{"formula": "triclinic C7H5NO5", "sg": "No. 2", "case": "(001) in-plane biaxial strain of -0.75%", "xc": "rVV10", "mean atomic volume [A^3/atom]": 10, "observed": "unstrained C7H5NO5 (P-1): volume 9.91 Å³/atom (120 K, diffraction)"}
{"formula": "trigonal Ni2Ag2In5Bi", "sg": "No. 156", "case": "under 1.5 GPa pressure", "xc": "DFT (r2SCAN)", "mean atomic volume [A^3/atom]": 21}
{"formula": "Zn4PbTe5", "sg": "R-3m", "xc": "PET-OMat-S (machine-learned potential)", "mean atomic volume [A^3/atom]": 26}
{"formula": "PdGeS3", "sg": "C2/m", "xc": "rev-vdW-DF2", "mean atomic volume [A^3/atom]": 21}
{"formula": "TaNb2MoCo8", "sg": "P3m1", "xc": "HISS", "remark": "doubtful: the cell isn't fully relaxed", "mean atomic volume [A^3/atom]": 14}
{"formula": "Lu3Ru2Zn4", "sg": "C2/m", "xc": "optB88-vdW", "mean atomic volume [A^3/atom]": 19}
{"formula": "tetragonal RuFe3Zn4", "sg": "No. 123", "xc": "hybrid DFT (HSE06)", "remark": "doubtful: the cell isn't fully relaxed", "mean atomic volume [A^3/atom]": 14}
{"formula": "SrIrRhO6", "sg": "P312", "xc": "DFT (r2SCAN)", "mean atomic volume [A^3/atom]": 14}
{"formula": "Ba2TiO3F2", "sg": "P4/nmm", "xc": "DFT (PBEsol)", "mean atomic volume [A^3/atom]": 15}
{"formula": "monoclinic ScAgV2O7", "sg": "No. 5", "case": "uniaxially strained by -0.8% along [100]", "xc": "PET-OMat-S (machine-learned potential)", "mean atomic volume [A^3/atom]": 14}
{"formula": "tetragonal Nb4O5", "sg": "No. 137", "case": "(100) in-plane biaxial strain of -1.2%", "xc": "DFT (r2SCAN)", "mean atomic volume [A^3/atom]": 12, "observed": "unstrained Nb4O5 (P42/nmc): volume 11.83 Å³/atom (diffraction)"}
{"formula": "triclinic C5H6N2Se4", "sg": "No. 2", "case": "under 6 GPa pressure", "xc": "rVV10", "mean atomic volume [A^3/atom]": 11}
{"formula": "monoclinic NaLiGaSbS4", "sg": "No. 10", "xc": "DFT (PBEsol)", "mean atomic volume [A^3/atom]": 19}
{"formula": "trigonal AgAuNiSn", "sg": "No. 156", "case": "under 2.5 GPa pressure", "xc": "hybrid DFT (HSE06)", "mean atomic volume [A^3/atom]": 17}
{"formula": "SbGaS3", "sg": "R3m", "xc": "rev-vdW-DF2", "mean atomic volume [A^3/atom]": 22}
{"formula": "orthorhombic NbV2W9", "sg": "No. 71", "xc": "DFT (PBEsol)", "mean atomic volume [A^3/atom]": 15}
{"formula": "μ-Nb6Co7", "sg": "R-3m", "case": "at 15 GPa", "xc": "DFT (r2SCAN)", "mean atomic volume [A^3/atom]": 13}
{"formula": "trigonal LuZrSbO6", "sg": "No. 149", "xc": "DFT (PBEsol)", "mean atomic volume [A^3/atom]": 13}
{"formula": "Hf4Se", "sg": "Pm-3m", "xc": "MACE-MPA-0 (machine-learned potential)", "mean atomic volume [A^3/atom]": 23}
{"formula": "rhombohedral GaCoF6", "sg": "No. 148", "xc": "DFT (r2SCAN)", "mean atomic volume [A^3/atom]": 12}
{"formula": "Ti2AlC MAX phase", "sg": "No. 194", "case": "uniaxially strained by +1% along [0001]", "xc": "SevenNet-l3i5 (machine-learned potential)", "mean atomic volume [A^3/atom]": 14}
{"formula": "CaPt3CuB", "sg": "P6/mmm", "xc": "DFT (PBEsol)", "mean atomic volume [A^3/atom]": 15}
{"formula": "AuAl", "sg": "P21/m", "case": "+1.5% uniaxial strain along [001]", "xc": "PET-OMAD-S (machine-learned potential)", "remark": "doubtful: it relaxed to a cell whose proportions differ from the given one's by over 8%", "mean atomic volume [A^3/atom]": 17}
{"formula": "LiSr2CuO4", "sg": "P4/mmm", "xc": "SevenNet-l3i5 (machine-learned potential)", "mean atomic volume [A^3/atom]": 13}
{"formula": "orthorhombic La4In5Te13", "sg": "No. 55", "xc": "DFT (r2SCAN)", "mean atomic volume [A^3/atom]": 34}
{"formula": "orthorhombic Sr2SnSb2", "sg": "No. 36", "xc": "DFT (PBEsol)", "mean atomic volume [A^3/atom]": 33}
{"formula": "rhombohedral BaAl2PbO6", "sg": "No. 148", "xc": "SevenNet-0 (machine-learned potential)", "mean atomic volume [A^3/atom]": 15}
{"formula": "MgGeZn4O6", "sg": "P3", "xc": "SevenNet-l3i5 (machine-learned potential)", "mean atomic volume [A^3/atom]": 13}
{"formula": "Cd5ZnS3Se3", "sg": "P3m1", "case": "-1.5% biaxial strain in the (10-10) plane", "xc": "DFT (r2SCAN)", "mean atomic volume [A^3/atom]": 26}
{"formula": "rhombohedral AgPt7", "sg": "No. 166", "case": "under 7.5 GPa pressure", "xc": "DFT (PBEsol)", "mean atomic volume [A^3/atom]": 15}
{"formula": "Au4Sn2BiSb", "sg": "I-4m2", "xc": "DFT (PBEsol)", "mean atomic volume [A^3/atom]": 23}
{"formula": "monoclinic BaSrPb2Se4", "sg": "No. 10", "xc": "DFT (PBEsol)", "mean atomic volume [A^3/atom]": 31}